{"compound": "ZnAs", "space_group": "Pbca", "method": "HSEsol", "computed E_g^dir [eV]": 1.34}
{"compound": "MgO", "space_group": "Fm-3m", "method": "vdW-DF3-opt2", "K_0 [GPa]": 157, "measured": "bulk modulus 163 GPa (periclase, adiabatic)"}
{"compound": "B1 MnO", "method": "r2SCANh", "lattice parameter a [angstrom]": 4.415, "measured": "a = 4.43 Å (rock salt, powder, 293 K, paramagnetic)"}
{"compound": "calcite-type ZnCO₃", "method": "AM05", "lattice parameter a [angstrom]": 4.663, "c-axis length [angstrom]": 15.000, "measured": "a = 4.646, c = 15.002 Å (single crystal, single-crystal X-ray diffraction)"}
{"compound": "rock salt CoO", "method": "GGA-PBE", "remark": "the mean of the levels into which its lower symmetry splits it; the same as its TO mode, since it is a metal in this method", "ω_LO(Γ) [cm^-1]": 339, "measured": "zone-centre LO phonon 546 cm⁻¹"}
{"compound": "Li₂MoO₄", "space_group": "R3̄", "method": "optB86b-vdW", "lattice parameter a [angstrom]": 14.367, "c-axis length [angstrom]": 9.593, "measured": "a = 14.24 Å"}
{"compound": "EuO", "space_group": "Fm3̄m", "method": "HSE06+D3", "computed energy band gap [eV]": 0.00, "measured": "optical gap 1.12 eV (rock salt, 4f-5d absorption edge)"}
{"compound": "312 MAX phase Ti₃GeC₂", "method": "PET-OMAD, Reuss's bound at 300 K, on a structure that the potential relaxed and DFT didn't", "K_0 [GPa]": 166, "measured": "bulk modulus 197 GPa (powder, diamond-anvil X-ray diffraction)"}